{"formula": "Pr2Si2O7", "sg": "P-1", "xc": "HSE06", "remark": "4f moments left out", "net magnetization [Bohr magnetons per atom]": 0.00}
{"formula": "BaSrSi2P4", "sg": "I-4", "xc": "HSEsol", "atomic volume [Å³/atom]": 23.1}
{"formula": "(0001) AlB2-type MgB2 surface", "xc": "r2SCAN", "adsorption energy of the undissociated NH3 molecule with the r²SCAN meta-GGA [eV]": -1.00}
{"formula": "Hf3W2(PO4)6", "sg": "R3", "xc": "r²SCAN+U", "compression modulus [GPa]": 113}
{"formula": "Ta6Sn3C4", "sg": "P-6m2", "xc": "r2SCAN", "theoretical band-gap energy [eV]": 0.00}
{"formula": "SrAcAlTiO6", "sg": "P42/mmc", "xc": "r2SCAN", "atomic volume [Å³/atom]": 11.7}
{"formula": "Ag2HgSiSe4", "sg": "Pmn21", "case": "elements: metals", "xc": "r²SCAN+rVV10", "lowest antisite pair formation energy [eV]": 0.08}
{"formula": "ThTaN3", "sg": "Pm-3m", "xc": "r2SCAN", "elastic shear modulus [GPa]": 151, "modulus of elasticity in tension [GPa]": 379}
{"formula": "(10-10) BaZnS2 surface", "sg": "P3121", "xc": "r2SCAN", "surface energy per unit area [J/m2]": 0.58}
{"formula": "Pd2Se", "sg": "Pnma", "case": "(111) surface", "xc": "r2SCAN", "work function φ [eV]": 5.13}
{"formula": "CoIr2", "sg": "P63/mmc", "case": "(10-10) surface", "xc": "LDA", "surface energy per unit area [J/m2]": 2.97}
{"formula": "WP2", "sg": "Cmc21", "xc": "r2SCAN", "atomic volume [Å³/atom]": 14.8, "measured": "volume = 14.64 Å³/atom (diffraction)"}
{"formula": "Al2TeO6", "sg": "Pbcn", "xc": "r2SCAN", "net magnetization [Bohr magnetons per atom]": 0.00}
{"formula": "MnTiO4", "sg": "P-421m", "case": "element: O", "xc": "r²SCAN+U", "O vacancy formation energy E_vac at the surface [eV]": -0.26}
{"formula": "(114) Li3IrPd4Cd4In4 surface", "sg": "P4/mmm", "xc": "r²SCAN+rVV10", "work function φ [eV]": 4.16}
{"formula": "KCo2Al9", "sg": "P6/mmm", "case": "(10-10) surface, no spin", "xc": "r2SCAN", "work function φ [eV]": 3.30}